{"compound": "chalcopyrite copper gallium disulfide", "space_group": "I-42d", "method": "DFT (PBE)", "volume per atom [Å^3/atom]": 19, "lab value": "volume = 18.75 Å³/atom (diffraction)"}
{"compound": "V2CAs", "space_group": "P63/mmc", "method": "DFT (r2SCAN)", "volume per atom [Å^3/atom]": 12}